triclinic Zr4ZnCdC (P-1) | r²SCAN | ΔE_f -0.45 eV/atom
tetragonal AmNTe (P4/nmm) | LDA | atomic volume 18.2 A^3/atom
InGaAl2BP5 (Cm) | HSE | ρ 3.478 g/cm3 | average nearest-neighbor distance ⟨d_NN⟩ 2.231 Å | cell parameter a 19.84 Å | cell parameter along the b axis 3.759 Å | lattice parameter c 5.371 Å | conventional unit cell angle β 105.5 deg
Co3CuAl2 (P3m1), at 3 GPa | GGA-PBEsol | relative volume variation -1.761 %
tetragonal MgTiN2 (I41/amd) | PET-MAD-S 1.6 (machine-learned potential) | ΔE_f -1.57 eV/atom
monoclinic Pd4Cu3Sn2 (C2/m) | PET-OMat-S (machine-learned potential) | lowest zone-center optical phonon frequency (negative if imaginary) 58.07 cm⁻¹
trigonal CdMg2ZnS4 (P3m1) | optPBE-vdW | lowest zone-center optical phonon frequency (negative if imaginary) 38.42 cm⁻¹
tetragonal ScSb (P4/mmm) | PET-OMat-S (machine-learned potential) | atomic volume 23.6 A^3/atom; vs experiment: ScSb (Fm-3m): volume 25.14 Å³/atom (diffraction)
orthorhombic Au2ZnSiSe4 (Pmn21), uniaxially strained by -2% along [001] | Hartree-Fock | calculated energy band gap 7.76 eV
C10H10F6BrN2P (C2/m) | rVV10 | ΔE_f -0.71 eV/atom
orthorhombic FeRhNi4 (Amm2) | r²SCAN | cell parameter a 4.093 Å | cell parameter along the b axis 7.590 Å | lattice parameter c 4.402 Å | ρ 9.557 g/cm3 | average nearest-neighbor distance ⟨d_NN⟩ 2.496 Å
triclinic AlSF (P-1) | HSE06+D3(BJ) | calculated energy band gap 5.10 eV
Fe9CoPt2 (C2/m), +3% biaxial strain in the (001) plane | GGA-PBEsol | atomic volume 12.5 A^3/atom
tetragonal Ta2Pd2AlIn (P-4m2) | r2SCAN+rVV10 (remark: doubtful) | average electron effective mass 0.37 m₀
tetragonal NaZn2AlSe4 (I-42m) | vdW-DF | ΔE_f -0.98 eV/atom
rhombohedral CaPd4In2Sn (R-3m) | HSE03 | electronic density of states near the Fermi level (within about 0.2 eV) 0.284 states/eV per atom